Computed values

Task: estimate the PBEsol+D3(BJ) result for the (001) surface of SrSeO4 [P21/c] (3.5 Å film).
Answer: computed direct gap E_g,dir 4.235 eV

Q: What does PBEsol give for a neutral Ti self-interstitial (Ti_i) in Zr3Ti2Pt3 [P63/mcm] (32-atom supercell)?
A: The average DOS within approximately ±0.4 eV of the Fermi level is 1.062 states/eV per atom.

Task: estimate the r2SCAN result for a PdNi4Cu4(001) slab [I4/mmm] (5.3 Å thick layer).
Answer: average distance from each atom to its closest neighbor 2.444 angstrom, extent of the slab's atomic coordinates along the surface normal 3.865 angstrom and minimum nearest-neighbour distance 2.371 angstrom

Task: estimate the LDA result for Mn3Pd7 [C2/m] (remark: not the ground state).
Answer: net spin moment 1.33 μ_B/atom

Q: What does LDA give for the (11-20) surface of CaHgO2 [R-3m] (3.6 Å film)?
A: The ionization potential (IP) is 5.39 eV.

Q: What does PBEsol give for P substituting for N (site 1 of 5) in Ti2Nb4CN5 [P1] (1 in 15)?
A: The average DOS within approximately ±0.4 eV of the Fermi level is 0.425 states/eV per atom.

Task: estimate the rev-vdW-DF2 result for a neutral Zn-on-Mg antisite in Ca5MgZn2 [Fmmm] (32-atom cell, from the pure elements) (remark: doubtful: it includes the strain energy of another functional's geometry).
Answer: defect formation energy -0.22 eV

Q: What does PBEsol give for La2CuZn4Al3 [P-4m2]?
A: The average DOS within approximately ±0.4 eV of the Fermi level is 0.495 states/eV per atom, the G_H is 41.59 GPa, the Hill Young's modulus E_H is 106.6 GPa, the C11 is 142.0 GPa, the C12 is 34.41 GPa and the C13 is 65.11 GPa.

Task: estimate the HSE03 result for an ordered HfTa0.5Nb0.5Ge(100) slab [Immm] (5.7 Å thick layer).
Answer: computed band gap 0.00 eV

Task: estimate the HISS result for Ta substituting for In in wurtzite InAs [P63mc] (6.25% Ta).
Answer: computed energy gap between occupied and unoccupied states 0.570 eV, total spin moment per cell 2 μB and largest single-site spin moment (m_max) 1.220 μB

Q: What does PET-MAD-S 1.6+D3(BJ) (machine-learned potential) give for RuSn [Pm-3m]?
A: The formation enthalpy is -0.12 eV per atom.

Task: estimate the r2SCAN result for SrPdSi3 [I4mm].
Answer: average DOS within approximately ±0.4 eV of the Fermi level 0.313 states/eV per atom

Task: estimate the r2SCAN result for a neutral vacant W site (Va_W) (site 2 of 2) in Ti2TaW2N5 [P3m1] (40-atom simulation cell, with respect to the elemental phases).
Answer: defect formation energy -0.04 eV

Task: estimate the PET-OMat-S (machine-learned potential) result for CaSnO3 [Pnma].
Answer: average volume per atom 12.9 Å^3/atom
As measured, it has a volume of 12.42 Å³/atom (diffraction).

Q: What does PBEsol give for HgSb2Se2Cl2 [C2/m]?
A: The Debye temperature derived from elastic moduli is 133.9 K.

Task: estimate the HSE06 result for a neutral C interstitial in HfNbN2 [P-6m2] (48-atom cell).
Answer: average DOS within approximately ±0.4 eV of the Fermi level 0.221 states/eV per atom

Q: What does r2SCAN give for a neutral Sr vacancy (10-fold site) in Sr2OPo [P4/nmm] (32-atom cell)?
A: The computed max. energy gap near E_F is 1.220 eV and the computed energy gap between occupied and unoccupied states is 0.729 eV.

Task: estimate the r2SCAN result for a substitutional In impurity at the Cu site (In_Cu) in chalcopyrite CuBS2 (1/10 substitution).
Answer: substitution energy 3.45 eV

Task: estimate the HISS+SOC result for a neutral S vacancy (site 1 of 2) in Ge4STe3 [Cm] (32-atom cell).
Answer: computed max. energy gap near E_F 0.668 eV and computed energy gap between occupied and unoccupied states 0.668 eV

Task: estimate the LDA result for a substitutional Ni impurity at the Sn site (Ni_Sn) in Au5Sn [R32] (1/4 substitution).
Answer: average DOS within approximately ±0.4 eV of the Fermi level 0.418 states/eV per atom

Task: estimate the LDA result for MnPtRhPd6 [Cm] (remark: not the ground state; doubtful: it includes the strain energy of another functional's geometry).
Answer: formation enthalpy 0.00 eV per atom

Q: What does HSE06 give for ordered Mg2In2.5Ga0.5 [P4/mmm]?
A: The average DOS within approximately ±0.2 eV of the Fermi level is 0.334 states/eV per atom.

Q: What does r²SCAN+SOC give for neutral Zn on the Ru site (Zn_Ru) (next to 6 Ru, 6 Ti and 2 Zn) in Ti5Ru6Zn [Immm] (24-atom simulation cell, with respect to the elemental phases) (remark: doubtful: it includes the strain energy of another functional's geometry)?
A: The defect formation energy is 0.86 eV.

Task: estimate the MACE-MPA-0 (machine-learned potential) result for TiMn4Te4 [I4/m].
Answer: formation enthalpy -0.27 eV per atom